- LuNiSi$_3$ (Cmmm, no. 65): DFT (PBE) mean atomic volume 15.9 A^3/atom
- wurtzite cadmium sulfide: DFT (PBE) mean atomic volume 26.0 A^3/atom [lab value: volume 25.12 Å³/atom (diffraction)]
- cubic Laves phase HfCo$_2$: B3LYP mean atomic volume 15.1 A^3/atom [lab value: volume 13.68 Å³/atom (diffraction)]
- Pd$_3$Si (Pnma, no. 62): r²SCAN0 mean atomic volume 14.3 A^3/atom
- Li$_2$CdGeS$_4$ (Pmn2$_1$, no. 31): PBE+D3 mean atomic volume 20.7 A^3/atom [lab value: volume 21.10 Å³/atom (296 K, diffraction)]
- rock-salt NaF (Fm-3m): r2SCAN meta-GGA mean atomic volume 12.3 A^3/atom [lab value: volume 12.44 Å³/atom (303 K, diffraction)]
- anatase TiO2 (I41/amd): AM05 mean atomic volume 11.3 A^3/atom [lab value: volume 11.36 Å³/atom (diffraction)]
- delta-aluminum oxyhydroxide (Pmn2$_1$, no. 31): optB88-vdW mean atomic volume 7.2 A^3/atom [lab value: volume 7.05 Å³/atom (diffraction)]
- hemimorphite (Zn$_4$Si$_2$O$_7$(OH)$_2$·H$_2$O): vdW-DF-cx mean atomic volume 11.6 A^3/atom [lab value: volume 11.53 Å³/atom (diffraction)]
- Cd2SnO4 (Pbam): rVV10 mean atomic volume 13.3 A^3/atom [lab value: volume 12.51 Å³/atom (diffraction)]
- Al2SiO4(OH)2 (Pnma): AM05 mean atomic volume 8.2 A^3/atom
- B1 potassium bromide: DFT (PBE) mean atomic volume 37.6 A^3/atom [lab value: volume 35.69 Å³/atom (diffraction)]